Calculated properties

NiSi, (001)-oriented film, thickness of about 14 Å, with substitution of the outermost Ni by Co; r²SCAN; work function: 4.58 eV
WGeSi (I4mm), (110) surface, 4.6 Å film; PBE; work function: 4.49 eV
HfCoSi (110) surface (F-43m, No. 216), 8.2 Å thin film; PBE; magnetic moment: 0.00 μB per atom
Mg2Cd2HgTeSe4 (C2), (100) surface, 4.8 Å film; r²SCAN; surface energy: 0.60 J/m²
CaLi2 (I41/amd, No. 141), point defect La_Ca, sublattice concentration 1/8; MS2; density of states within about 0.4 eV of the Fermi level: 0.751 states/eV per atom
SbAsO4 (P21/m, No. 11), two-dimensional structure, 2-layer-thick film; r2SCAN+D3(BJ); ionization energy: 6.72 eV
ordered PbS0.5Se0.5 (R-3m, No. 166), neutral point defect Se_Pb, 28-atom host supercell; HSE06; calculated widest gap near the Fermi level: 1.136 eV; calculated gap between filled and empty levels: 1.136 eV; vs measured: undoped PbS0.5Se0.5 (alloy, Fm-3m): band gap 0.33 eV (300 K)
GeSi4C (Cm, No. 8); PBEsol; formation energy: 0.18 eV per atom
Zr3CN2 (Immm, No. 71); PBEsol; density of states within about 0.2 eV of the Fermi level: 0.294 states/eV per atom
BiSb3Se6, neutral Se vacancy (site 4 of 6) in a sheet, 20-atom cell; HSE03 (remark: doubtful: the step to a band edge, which was taken from another method's bands, may not hold here); calculated widest gap near the Fermi level: 0.237 eV; calculated gap between filled and empty levels: 0.000 eV
InGaSe2 (R3m), Cd substituting for In, 1 in 7; PBE+D3(BJ); calculated gap between filled and empty levels: 0.000 eV
ZnTiO3 (Pna21, No. 33); r²SCAN; shear modulus (Hill average): 82.42 GPa; Young's modulus (Hill average): 214.0 GPa; Poisson's ratio (Hill average): 0.298; longitudinal speed of sound in a polycrystal: 7.308 km/s; transverse speed of sound in a polycrystal: 3.920 km/s
ScInSe3 (P3m1); PBE+D3(BJ); lowest optical phonon at the zone centre (negative if imaginary): 26.68 cm⁻¹
Cs3RbBr2I2 (R-3m), S substituting for I, 1 in 8; PBEsol (remark: doubtful); largest spin moment on one atom: 0.824 μB
Sb2Te3 (R-3m, No. 166), two-dimensional structure, 3-layer-thick film; LDA; cleavage energy: 0.33 J/m²
phi-AgIn2; PBE; density of states within about 0.4 eV of the Fermi level: 0.385 states/eV per atom
LiNiO2 (I41/amd), (001) surface, 4.2 Å film; r²SCAN; calculated band gap: 0.00 eV; vs measured: bulk LiNiO2 (R-3m): band gap 0.4 eV (powder)
TaW (010) surface (Cmmm, No. 65), 4.6 Å thin film; PBE; work function: 4.70 eV
CdHgZnTe3 (Imm2), (010) surface, 9.0 Å film; HSE06; calculated smallest direct gap: 1.910 eV
ordered In0.5Ga0.25Al0.25N (11-20) surface (P3m1, No. 156), 5.1 Å thin film; PBE; calculated band gap: 0.59 eV
CoPtNi2Si4 (Pm); PBEsol; density of states within about 0.4 eV of the Fermi level: 0.290 states/eV per atom
CdPb3O4 (P4mm, No. 99), two-dimensional structure, 1-layer slab; PBE0@PBE (remark: doubtful); ionization energy: 5.49 eV
ordered Zr0.5Ti0.5N (110) surface (P4/mmm, No. 123), 4.4 Å thin film; LDA; mean distance to the nearest neighbour: 2.083 Å; distance between the film's outermost nuclei: 2.217 Å; shortest distance between two atoms: 2.038 Å
ordered Si0.5Ge0.375Sn0.125 (P3m1, No. 156); PBE; lattice constant a: 4.024 Å; lattice constant c: 13.31 Å